Simulation summary

formula & symmetry & system & method & calculated lowest direct bandgap [eV] & experiment \\
\hline
cinnabar CdTe & - & (10-10)-plane biaxial strain: +2.4%, cell clamped out of plane & r2SCANh & 1.111 & unstrained CdTe (zincblende, F-43m): band gap 1.49 eV (298 K, direct) \\
RbMgN3O6 & R3 & at the lattice parameters of CsMgN3O6 & HSE06 & 4.698 & - \\
CsHS & P2_1/m & at the lattice parameters of CsHSe & HSE06 & 4.045 & - \\
Mg4Sn3GeP8 & P1 & - & HSE06 & 2.280 & - \\
In2GaN3 & P-3m1 & - & PBEsol0 & 2.168 & - \\
alpha-cristobalite GeO2 & - & - & LDA & 3.634 & GeO2 (rutile, P42/mnm): band gap 4.68 eV (10 K, optical absorption) \\
Sr2La2Ag2SeS5 & Cm & - & DD-r2SCANH+SOC & 2.421 & - \\
Ba2Ca2SiGeO8 & Pm & - & GW (G0W0@r2SCAN) & 6.305 & - \\
Cu2O & Pn-3m & (110)-plane biaxial strain: +3% & PBE0 & 2.649 & unstrained Cu2O (Pn-3m): band gap 2.2 eV (direct) \\
YBi2O4Br & P4/mmm & - & rMS-RPBEl & 1.930 & - \\
BiAsO4 & I41/a & -1% biaxial strain in the (110) plane & r2SCAN0 & 5.575 & - \\
MgZrO3 & R-3c & - & PBEsol & 4.026 & - \\
Mg3HgTe4 & P-43m & at 2 gigapascals & PBEsol & 1.252 & - \\
In2GaAs3 & P3m1 & at the lattice parameters of In2GaP3 & PBE0 & 1.566 & - \\
fluorite-type SrCl2 & Fm-3m & +2.4% biaxial strain in the (111) plane & WC & 5.417 & unstrained SrCl2 (Fm-3m): band gap 7.5 eV (Cl K and L2) \\
MgCd3S4 & C2/m & - & LC-ωPBE & 6.558 & - \\